| crystal | symmetry | system | method | remark | result | expt. |
|---|---|---|---|---|---|---|
| C5H9ON | P21/c | - | derived from HSE06, and from the study of self-trapping (r²SCAN+rVV10, with the carrier's self-interaction removed), with any spin-orbit correction | - | calculated separation of the self-trapped hole level from the CBM (any SOC correction included in the gap) 4.50 eV | - |
| AgCoS<sub>2</sub> | I-42d | - | r2SCAN | - | theoretical density 4.87 g/cm^3; energy of cohesion 3.64 eV/atom; electronic DOS g(E<sub>F</sub>) 0.652 per eV per atom | - |
| monoclinic InVO<sub>4</sub> | C2/m | - | r2SCAN | - | B<sub>0</sub> 131 GPa | InVO4 (Cmcm): bulk modulus 69 GPa (powder, synchrotron X-ray diffraction in a diamond-anvil cell) |
| alpha-Al2O3 | R-3c | (0001) surface | r2SCAN | with the H2O split | energy change upon H<sub>2</sub>O adsorption on a metal or metalloid ion -1.69 eV; ΔΔE_ads(H<sub>2</sub>O − NH<sub>3</sub>) at a metal/metalloid ion site -0.04 eV | - |
| Mg<sub>2</sub>HgS<sub>3</sub> | Fdd2 | - | DD-RSH-CAM with spin-orbit coupling | - | calculated bandgap energy 3.49 eV | - |
| fergusonite YNbO<sub>4</sub> | - | (010) surface plane | HSE06, as a correction to r²SCAN+rVV10 | - | ionisation energy calculated with HSE06 8.44 eV; hybrid-functional (HSE06) electron affinity at the most stable facet 3.22 eV | - |
| WNi3 | Pmmn | - | r2SCAN | - | formation energy per atom -0.07 eV/atom | - |
| InRu2O6 | P321 | - | r2SCAN | - | B<sub>0</sub> 220 GPa | - |
| Ti<sub>2</sub>CuSb<sub>3</sub> | P-4m2 | - | r2SCAN | - | theoretical density 7.35 g/cm^3; energy relative to competing phases 71 meV atom⁻¹; energy of cohesion 3.81 eV/atom; electronic DOS g(E<sub>F</sub>) 0.61 per eV per atom | - |
| SrSb<sub>2</sub>O<sub>4</sub> | C2/m | carriers: electrons | HSE06 | - | effective mass m* of electrons along the axis of smallest mass from the HSE06 hybrid functional 0.76 mₑ; maximum eigenvalue of the electron effective mass tensor at the HSE06 level 6.61 mₑ; assured HSE06 electron DOS effective mass 2.02 mₑ; electron Fermi-surface complexity factor calculated with the HSE06 hybrid functional 2.4; assured electron complexity factor (HSE06) 2.4; HSE06 minimum direct CB1–CB2 splitting near the CBM 0.04 eV | - |
| Zr2Co12Si7 | P-6 | - | r2SCAN | - | atomic volume 11.9 Å^3/atom | - |
| HfZrTc<sub>2</sub> | Fm-3m | - | r2SCAN | - | calculated bandgap energy 0.00 eV | - |
| La<sub>8</sub>Pt<sub>17</sub>Sb<sub>14</sub> | I4cm | (101) surface plane | r2SCAN | on the PtSb side of (101), S next to La, H to Pt | kinetic barrier to dissociation of surface-bound H<sub>2</sub>S with the r2SCAN meta-GGA 0.00 eV; DFT-r2SCAN transition-state energy for bond cleavage in H<sub>2</sub>S -0.838 eV | - |
| Ba<sub>2</sub>Ni<sub>2</sub>Ir | R-3m | - | r²SCAN+rVV10 | - | theoretical density 6.87 g/cm^3; energy relative to competing phases 1 meV atom⁻¹; energy of cohesion 4.49 eV/atom; electronic DOS g(E<sub>F</sub>) 0.42 per eV per atom | - |
| Sc<sub>4</sub>C<sub>2</sub>Br<sub>5</sub> | C2/m | - | r²SCAN+rVV10 | - | B<sub>0</sub> 44 GPa | - |
| Ca<sub>16</sub>Cr<sub>15</sub>SeO<sub>48</sub> | P-1 | - | r²SCAN+U | the magnetic order is undecided | site magnetic moment (max.) 2.17 Bohr magnetons; J<sub>s</sub> 0.11 T; lowest energy among non-FM spin configurations, referenced to FM -6 meV per magnetic atom | - |